| Formula | Space group | Case | experimental value | Functional | Remark | Result |
|---|---|---|---|---|---|---|
| NbAu₃Te₄ | P4̄3m, cubic | F on the Te site | - | r²SCAN+rVV10 with HSE06 band edges | - | number of unpaired electrons (q = +1) 0.00; number of unpaired electrons (q = 0) 1; number of unpaired electrons (q = -1) 0.00 |
| Sn₈Ba₁₃Si₆As₂₂ | I4̄2m, tetragonal | Si vacancy, 4d (0, 0.5, 0.25), growth limit minimizing the defect's ΔH_f | - | r²SCAN+rVV10 with HSE06 band edges | further charges may be stable | E_form at the VBM (q = +2) 0.80 eV; E_form at the VBM (q = +1) 1.19 eV; E_form at the VBM (q = 0) 1.93 eV; E_form at the VBM (q = -1) 2.90 eV; E_form at the VBM (q = -2) 3.37 eV; E_form at the VBM (q = -4) 4.88 eV |
| YAl3Cl12 | P3112 | (10-10) surface, ending in 2 Cl over 2 Al, 4 Cl, 2 Cl, Y (out of YCl2) and 4 Cl and, on the other side, ending in 2 Cl over 2 Cl (out of YCl2), 2 Al, 2 Cl, 2 Cl, 2 Cl and Y2Cl6 | - | r²SCAN+rVV10 | - | surface energy averaged over both terminations 0.10 J/m²; position of filled surface states above the valence band edge 0.57 eV; mean tensile surface stress averaged over in-plane directions 0.0 N/m |
| BeAg₂GeSe₄ | I4̄, tetragonal | Ge on the Se site | - | r²SCAN with HSE06 band edges | - | acceptor ionization energy (0/-) 1.14 eV; (0/-) level's depth below the conduction band minimum 0.56 eV |
| Pd₅Ni | P4/mmm, tetragonal | (001) surface plane, Pd termination above Pd, Pd, Pd and Ni and, on the other side, Pd termination above Ni | - | r2SCAN | - | surface energy averaged over both terminations 1.70 J/m²; mean tensile surface stress averaged over in-plane directions 1.8 N/m |
| Sc₂Te | Pnma, orthorhombic | Ni in dilute solid solution | - | r2SCAN | it replaces Te; with a chemical potential of -2.72 eV for the replaced atom | heat of solution ΔH_sol from the pure element -0.96 eV |
| ScY₃O₆ | Ia3̄, cubic | Ni on the Sc site, at the defect's most favorable μ limit | - | r²SCAN with HSE06 band edges | - | energy of defect formation with the Fermi level at the gap centre 0.90 eV |
| LiCSO₃F₃ (lithium trifluoromethanesulfonate) | P2₁/c, monoclinic | - | - | r²SCAN+rVV10 | - | geometric thickness of one layer (without vdW radii) 8.79 Å; bulk interlayer spacing 9.79 Å; shortest interlayer contact distance d_min 2.77 Å |
| Cs2SnI6 | Fm-3m | (331) surface, ending in 2 I (out of CsI3) over CsI (out of CsI3) and Sn, from the bulk band edges | Cs2SnI6 (Fm-3m): ionisation energy = 5.94 eV (powder, 300 K, UPS) | HSE06 | - | valence band maximum below the vacuum level 6.5 eV |
| Ta4MoFe | P4/mmm | (001) surface, ending in half a plane of Fe over Ta | - | r2SCAN | - | workfunction 4.3 eV |
| Ti₃ZnN₂ | P6₃/mmc, hexagonal | (101̄1) surface plane, Zn (out of ZnN) termination above Ti, Ti, N (out of ZnN), Ti, N, ZnN and Ti and, on the other side, Ti termination above N, Zn (out of ZnN), Ti, Ti, Ti, N (out of ZnN) and N | - | r2SCAN | - | surface energy averaged over both terminations 1.90 J/m²; mean tensile surface stress averaged over in-plane directions 1.8 N/m |
| B2 AgMg | Pm3̄m, cubic | (111) surface plane, half a layer of Ag termination above Mg | - | r2SCAN | - | outward relaxation of surface Ag atoms relative to the slab center -0.41 Å |
| cubic yttria | Ia3̄, cubic | complex formed by an O vacancy and F on the O site | - | HSE06 | - | association energy ((F_{O}-V_{O})³⁺ formed from F_{O}⁺ + V_{O}²⁺, energy released on pairing) -0.51 eV; association energy ((F_{O}-V_{O})²⁺ formed from F_{O}⁺ + V_{O}⁺, energy released on pairing) -0.26 eV; association energy ((F_{O}-V_{O})⁺ formed from F_{O}⁺ + V_{O}⁰, energy released on pairing) 0.05 eV; association energy ((F_{O}-V_{O})⁰ formed from F_{O}⁰ + V_{O}⁰, energy released on pairing) 0.13 eV; association energy ((F_{O}-V_{O})²⁻ formed from F_{O}⁻ + V_{O}⁻, energy released on pairing) -0.04 eV |
| GdNbO4 | C2/c | - | - | r2SCAN | - | net magnetic moment μ 0.0 Bohr magnetons per atom |
| Cd₄HgSe₅ | R3m, rhombohedral | (011̄20) surface plane, Cd4HgSe5 termination above Cd4HgSe5, from the bulk band edges | - | HSE06 | - | valence band maximum below the vacuum level 6.0 eV |
| Cu₂CeCl₆ | R3, rhombohedral | - | - | r²SCAN+rVV10 | - | volume per atom 25 Å³/atom |
| In₉Ni₄Pr₁₁ | Cmmm, orthorhombic | (110) surface plane, half a layer of Pr termination above PrIn | - | r2SCAN | - | outward relaxation of surface Pr atoms relative to the slab center -0.10 Å |
| TaSe₂ (tantalum diselenide) | Fmm2, orthorhombic | - | - | r²SCAN+rVV10 | - | net magnetic moment μ 0.0 Bohr magnetons per atom |
| VSrHTeO₆ | P2₁/c, monoclinic | (001) surface plane, H termination above O (out of TeO), O, O, Te (out of TeO) and VO, from the bulk band edges | - | HSE06 | - | CBM depth below vacuum 3.1 eV |
| SrBa₂O₃ | Immm, orthorhombic | Cr on the Sr site | - | HSE06 | - | (3+/2+) level relative to the valence band maximum 0.91 eV; (3+/2+) level's depth below the conduction band minimum 2.64 eV; (2+/+) level relative to the valence band maximum 2.00 eV; (2+/+) level's depth below the conduction band minimum 1.54 eV; (+/0) level relative to the valence band maximum 2.66 eV; donor ionization energy (+/0) 0.88 eV |
| zinc-blende gallium antimonide | - | complex formed by a Sb vacancy and Ga on the Sb site | - | HSE06 | Ga_Sb–v_Sb(0) may not be converged; Ga_Sb–v_Sb can rearrange into a lower defect; Ga_Sb(-1) may not be converged; v_Sb can rearrange into a lower defect | association energy ((Ga_{Sb}-V_{Sb})⁰ formed from Ga_{Sb}⁻ + V_{Sb}⁺, energy released on pairing) 0.51 eV |
| ZnInAlTe₄ | I4̄, tetragonal | random mixed crystal | - | r²SCAN+rVV10 | - | heat of formation -0.5 eV atom⁻¹ |
| AgK₂As₃Se₆ | P2₁/c, monoclinic | Ag vacancy | - | r²SCAN+rVV10 with HSE06 band edges | further charges may be stable | ZPL of the conduction-band-to-defect transition (initial charge state 0) 1.62 eV; structural relaxation energy after a defect of charge 0 captures an electron 0.54 eV; avg. phonon energy (e⁻ capture at q = 0) 15 meV; lower bound on the Huang–Rhys factor S for electron capture in charge state 0 35.3; classical barrier for nonradiative electron capture in the 0 charge state 0.54 eV; peak photon energy emitted if electron capture by the 0 charge state is radiative 1.08 eV |
| antiperovskite Mg₃SbN | - | (110) surface plane, half a layer of Mg termination above MgSbN, from the bulk band edges | - | r2SCAN | - | valence band maximum below the vacuum level 3.2 eV |
| HfCu₂Se₃ | C2/m, monoclinic | Se vacancy, atomic position 4i: 0.42, 0, 0.65 | - | HSE06 | - | (2+/0) level relative to the valence band maximum 0.56 eV; (2+/0) level's depth below the conduction band minimum 0.71 eV |
| Mo₃P (trimolybdenum phosphide) | I4̄2m, tetragonal | (100) surface plane, Mo termination above P (out of Mo₂P), 2 Mo (out of Mo₂P) and 2 Mo | - | r2SCAN | - | outward relaxation of surface Mo atoms relative to the slab center -0.25 Å |
| BiAsSe₃ | R3m, rhombohedral | Se vacancy, at (0, 0, 0.82), Wyckoff 3a | - | DD-RSH-CAM | further charges may be stable | (2+/+) level relative to the valence band maximum 0.68 eV; (2+/+) level's depth below the conduction band minimum 0.00 eV; (+/0) level relative to the valence band maximum 0.68 eV; donor ionization energy (+/0) 0.00 eV |
| VNb₃Se₆ | P6₃22, hexagonal | (101̄0) surface plane, half a layer of Nb₂Se₄ termination above Nb₂VSe₄ | - | r2SCAN | - | workfunction 4.7 eV |
| Ge₇Si₂₅ | P1, triclinic | (001) surface plane, Ge₂Si₂ termination above GeSi₃, Ge₂Si₂ and 4 Si, from the bulk band edges | - | HSE06 | - | valence band maximum below the vacuum level 5.1 eV |
| Cu2Cd0.5Mn0.5GeS4 | Pmn21 | random alloy | - | r2SCAN | - | mean nearest-neighbor Cd–S bond distance 2.54 Å; mean nearest-neighbor Mn–S bond distance 2.43 Å |
| InZn₃AgS₅ | P1, triclinic | Zn vacancy, 1a site (0.5, 0.34, 0.01), most favorable growth conditions for the defect | - | r²SCAN with HSE06 band edges | further charges may be stable | energy of defect formation with the Fermi level at the gap centre 1.19 eV |
| NbSe₂Cl₂ | P1̄, triclinic | Br on the Cl site, 2i site at (0.16, 0.99, 0.78), under the growth conditions most favorable for the defect | - | r²SCAN+rVV10 with HSE06 band edges | further charges may be stable | energy of defect formation with the Fermi level at the gap centre 0.43 eV |